compound; space group; system; functional; calculated band gap [eV]; experiment
V-Ru-Ga compound V3Ru2Ga2; R-3m, rhombohedral; -; DFT-LDA; 0.00; -
titanium sulfide (Ti5S4); I4/m, tetragonal; -; HSE; 0.00; -
Pd3In; P63/mmc; (0001) surface, 11.3 Å film; rev-vdW-DF2; 0.00; -
wurtzite BP(10-10) surface; P63mc, hexagonal; film 8.3 angstroms in thickness; DFT-LDA; 0.66; bulk BP (F-43m): band gap = 2.0 eV (300 K)
strontium iridium germanide (SrIrGe3); I4mm, tetragonal; -; r²SCAN+SOC; 0.00; -
Sc-Co-In compound Sc3CoIn; P63/mmc, hexagonal; -; r²SCAN; 0.00; -
CsKSiH6(110) surface; F-43m, cubic; film 5.7 angstroms in thickness; PBEsol+D3(BJ); 2.45; -
Ni2Ge3O8; C2/m, monoclinic; -; PBEsol+DMFT; 4.43; -
yttrium silicide (YSi2); P6/mmm, hexagonal; -; r²SCAN; 0.00; YSi2 (phase not stated): band gap = 0 eV (metallic, no gap)
Cs3BP2(110) surface; C2/c, monoclinic; film 13.2 angstroms in thickness; HSE; 1.73; -
Ta4InSe4S4(001) surface; F-43m, cubic; film 15.6 angstroms in thickness; HSE; 0.00; -
SrYSe2F(100) surface; P4/nmm, tetragonal; film 4.1 angstroms in thickness; HSE; 2.45; -